formula & symmetry & system & theory & remark & result & experimental value \\
\hline
Ir8SiAs23 & #6 & - & r2SCAN & - & shear modulus 91 GPa; Young's modulus 226 GPa & - \\
LuAP (LuAP) & - & - & r2SCAN & - & magnetic moment 0.0 μB/atom & - \\
Ba5Ga5Pb & #187 & - & r2SCAN & - & bulk modulus 31 GPa & - \\
CuZn7Sn8As16(100) surface & #82 & - & r2SCAN & - & surface energy 0.7 J/m2 & - \\
YGaS3(010) surface & #40 & - & r2SCAN+rVV10 & - & surface energy 0.1 J/m2 & - \\
CaMgGe(101) surface & #62 & - & r2SCAN & on (101), N next to Ca and Mg, H to Ca and Ge & energy of NH3's fragments side by side in r2SCAN -1.62 eV & - \\
Lu8CoGe3O20 & P1 & - & r2SCAN & - & density 7.74 g/cm³; energy above competing phases 46 meV/atom; cohesive energy 6.40 eV/atom & - \\
KNaTiO3 & #15 & - & r2SCAN+rVV10 & - & shear modulus 32 GPa; Young's modulus 83 GPa & - \\
Ag2Ga2SeS3 & #5 & - & r2SCAN & - & formation energy -0.6 eV/atom & - \\
NdAu2Al3 & #191 & - & r2SCAN & - & density 8.95 g/cm³; energy above competing phases 43 meV/atom; states at Fermi level 0.27 per eV per atom & - \\
AgGePS & Pca21 & (010) surface & r2SCAN & - & ionization potential 5.5 eV & - \\
LiInO2 & I41/amd & - & r2SCAN+rVV10 & - & volume 11 Å³/atom & - \\
triazidoheptazine & #176 & oxygen atom occupying a nitrogen lattice site (O_N) & the study of a defect in HSE06 (on r2SCAN+rVV10's structures) & - & defect's deepest level by HSE06, from the nearer band edge 1.29 eV; dopant donor level below the conduction-band bottom, by HSE06 1.29 eV & - \\
Ta3AlC2 MAX phase & - & dilute-limit As incorporation & PBEsol & - & heat of solution of As on Al's site 0.40 eV; heat of solution of As on Al's site at saturation 1.06 eV; change of volume by one atom of As on Al's site -1.6 Å³ & - \\
LiYSiO4 & #62 & - & an estimate of Ce³⁺'s light (PBEsol ΔSCF and a learned potential's force constants, scaled to measurement) & - & estimated energy of Ce³⁺'s 5d-4f emission 3.37 eV & - \\
La2Sn2O7 & Fd-3m & - & r2SCAN+rVV10 & - & formation energy -2.9 eV/atom & formation enthalpy = -3091 kJ/mol (drop solution calorimetry with the oxides' enthalpies) \\